Calculated properties

| crystal | symmetry | system | expt. | theory | remark | result |
|---|---|---|---|---|---|---|
| AlCl3 adsorbed on Ge(100)-(2×1), with one SH and one H on each dimer, and every SH on the same side of the row | - | coverage 0.78 per nm², intact | - | rev-vdW-DF2//r2SCAN+rVV10 | not checked against measurements | adsorption energy relative to ½ Al2Cl6 -0.62 eV |
| vacancy-compensated La-doped Hf0.5Zr0.5O2 (monoclinic, P21/c) with 6.25% La on cation sites and 1.56% vacancies on O sites | - | clamped to the polar phase's (001) plane at +3% biaxial strain, in its own lowest orientation, one quasi-random Hf15Zr15La2O63 cell | - | DFT (PBEsol) | not checked against measurements | minimum pseudocubic lattice parameter 5.121 angstrom; bpc (apc ≤ bpc ≤ cpc) 5.212 angstrom; length of the longest pseudocubic cell edge 5.429 angstrom |
| carborundum (SiC) | P63mc | N_C at a single Shockley stacking fault (1SSF) of type (3,1) on (0001), 4H polytype, Zhdanov numbers counted towards the Si face, charge +1 | - | r2SCAN (VASP) | - | nitrogen Bader net charge at the nearest site to the fault plane -2.3 e; minimum N–Si separation for the site nearest the fault plane 1.908 angstrom; off-center displacement of N at the site closest to the fault plane 0.00 angstrom; QTAIM charge of N at a site remote from the fault -2.3 e; shortest N–Si bond length far from the fault 1.907 angstrom; N off-site displacement (far from the fault plane) 0.00 angstrom |
| scandium-doped TiO2 in the rutile phase (3 Sc replacing Ti, 1 Sc interstitial, 12-f.u. cell) | - | lowest arrangement found, stress-free, space group P1, the ideal rutile cell's axes a ≤ b | - | PBEsol on r2SCAN+rVV10 geometries | this method missed its lab check; the rutile cell can't hold a distortion that may lower it | clamped-ion permittivity ε∞,a 5.69; relative permittivity at optical frequencies for E ∥ b 6.03; high-frequency dielectric constant along c 6.63 |
| P2O5-SiO2 glass with an atomic ratio Si:P of 8:1 (model composition Si32P4O74) | - | reaction P-O + HF → P-F + H-O of one molecule with one P-O bond, at one 1.57 Å bond picked as typical, with the attacked P bonded to 4 O, and the leaving O to 1 P and 1 Si at an angle of 132° to the bond | - | r2SCAN on r2SCAN+rVV10 geometries | not checked against measurements; the glass is a bond-switching model | E(pre-reaction complex) − E(empty glass) − E(free molecule) -0.22 eV |
| gaseous FeCl2(CO)4⁻ | - | doublet, anion of: tetracarbonyldichloroiron | - | ωB97X-D3(BJ) | - | Hirshfeld partial charge on iron -0.08 e; partial charge per Cl atom (Hirshfeld) -0.51 e; Hirshfeld charge per carbonyl ligand 0.02 e; unpaired spin population on iron from Hirshfeld analysis 0.99; unpaired spin population on each chlorine from Hirshfeld analysis 0.08; ρ_spin per CO ligand (Hirshfeld) -0.03 |
| gaseous SnMe3(GeH3)⁻ | - | doublet, anion of: (germyl)trimethyltin | - | ωB97X-D3(BJ) | the ion is at best metastable | maximum Hirshfeld α − β electron population of any one Me ligand 0.19; Hirshfeld spin population on the germyl ligand 0.39 |
| isolated Sr atom on unsupported graphene with a divacancy whose rim has 4 C sites occupied by N | - | - | - | HSE06+rVV10 on r2SCAN+rVV10 geometries | the same calculation in r2SCAN+rVV10 missed its lab check | depth of the deepest binding site below the free-atom energy (positive if bound) 5.81 eV; penetration transition-state energy vs. free atom -2.00 eV; energy at the most stable site relative to an adatom on the pristine sheet -4.79 eV; transition-state energy for passing through the sheet, relative to an adatom on the pristine sheet -0.99 eV |
| baddeleyite-type hafnium dioxide | - | interstitial O, charge +1, spin 1/2, about C1 symmetry, nucleus: Hf with 8 O at 2.04 to 2.77 Å, 2.77 Å from the atom with the most spin | - | hybrid DFT (HSE06) | the isotropic part lacks core polarization | hafnium-177 hyperfine interaction tensor eigenvalue closest to zero 2.24 MHz; ¹⁷⁷Hf A-tensor eigenvalue of intermediate magnitude 3.15 MHz; ¹⁷⁷Hf A-tensor eigenvalue of largest magnitude 7.77 MHz |
| wurtzite Al0.67Sc0.33N with Zn on 8.33% of the cation sites and Si on 8.33% of the cation sites | - | stress-free, one quasi-random Al24Sc16Si4Zn4N48 cell | - | r2SCAN+rVV10 | not checked against measurements | a 3.255 angstrom; c lattice parameter 5.019 angstrom |
| gas-phase dissociation GeCl2(NHMe2) → GeCl2 + HNMe2 | - | - | - | B2GP-PLYP-D3(BJ)//ωB97X-D3(BJ) | not checked against measurements | D_0 1.21 eV |
| gaseous MoOF2 | - | name: difluorooxomolybdenum | - | ωB97X-D3(BJ) | - | zero-point vibrational energy (ZPVE) 0.184 eV |
| interstitial H in amorphous In-Ga-Zn oxide (In:Ga:Zn = 5:1:3) | - | charge -1, with H bonded to In at 1.77 Å, In at 2.00 Å, and 2.24 Å from the nearest O | - | DFT (r2SCAN) | a learned potential made the glass; this method's wavenumbers just missed their lab check | top harmonic frequency among the H vibrations 1711 cm⁻¹; Bader net charge on hydrogen -0.41 e |
| Ruddlesden-Popper Sr4Ti3O10 | - | (001) film at +3% biaxial strain, space group Aea2 | - | r2SCAN+rVV10 | not checked against measurements; the Ruddlesden-Popper cell can't hold tilts that may lower it | oxygen character of the valence-band-edge states 0.98; Ti weight at the conduction band minimum (CBM) 0.88; O weight at the conduction band minimum (CBM) 0.09 |
| iridium monosilicide (IrSi) | Pnma | (111) facet, outer planes as cut: Ir/Ir/Si/Ir at depths of 0.0/0.2/1.1/1.3 Å, axes: 5.6 × 3.3 × 6.3 Å | IrSi (Pnma): work function 5.08 eV (photoemission in UHV) | optB88-vdW//rev-vdW-DF2 | not checked against measurements | vacuum work function 5.2 eV |
| IrAl intermetallic | Pm-3m | random distribution of Al on the Ir sublattice, 6.1 per 100 lattice sites, or 12% of the Ir sites | - | LDA on PBEsol geometries | - | Fermi-level DOS per atom 0.31 states/(eV atom) |